Calculated properties

With r2SCAN+rVV10, we obtain for tetragonal Ba2Pt4SnBi3 (P-4m2) an atomic volume of 25.5 Å^3/atom.
Calculations on monoclinic Cs3Au3Tl (C2/m) with r2SCAN meta-GGA yield an atomic volume of 37.5 Å^3/atom.
Calculations on orthorhombic Mg4Ag5 (Immm) with r2SCAN meta-GGA yield an atomic volume of 18.1 Å^3/atom.
Calculations on K2Li4AsP (Pmm2) with r2SCAN meta-GGA yield an atomic volume of 22.5 Å^3/atom.
Calculations on ZnTiNb2O8 (P2) with r2SCAN meta-GGA yield an atomic volume of 11.0 Å^3/atom.
With r2SCAN+rVV10, we obtain for Na2OsBr6 (P21/c) an atomic volume of 26.7 Å^3/atom.
With r2SCAN+rVV10, we obtain for orthorhombic Nd(HSeO3)(SeO3)·2H2O (P2_12_12_1) an atomic volume of 11.7 Å^3/atom. When NdH5Se2O8 (P21/c) is measured, the volume is 12.20 Å³/atom (293 K, diffraction).
Calculations on orthorhombic Mo3RhB3 (Cmcm) with r2SCAN meta-GGA yield an atomic volume of 10.9 Å^3/atom.
With r2SCAN meta-GGA, we obtain for Nb2MnFe3 (P63/mmc) an atomic volume of 13.8 Å^3/atom.
With r2SCAN meta-GGA, we obtain for rhombohedral Ti6Zn7 (R-3m) an atomic volume of 15.1 Å^3/atom.
Calculations on monoclinic TiPO4 (C2/c) with r2SCAN+U yield an atomic volume of 12.3 Å^3/atom. Experiment gives TiPO4 (Cmcm) a volume of 11.09 Å³/atom (diffraction).
Calculations on Ca2LaSnN (P4/mmm) with r2SCAN meta-GGA yield an atomic volume of 24.5 Å^3/atom.
Calculations on monoclinic HfSnGe2O7 (C2) with r2SCAN meta-GGA yield an atomic volume of 13.5 Å^3/atom.
With r2SCAN meta-GGA, we obtain for orthorhombic VPd3Au2 (Cmmm) an atomic volume of 15.6 Å^3/atom.
With r2SCAN meta-GGA, we obtain for orthorhombic Co4NiPt3 (Immm) an atomic volume of 12.7 Å^3/atom.
With r2SCAN meta-GGA, we obtain for Ba3Ca2Au4Zn2 (P-3m1) an atomic volume of 30.3 Å^3/atom.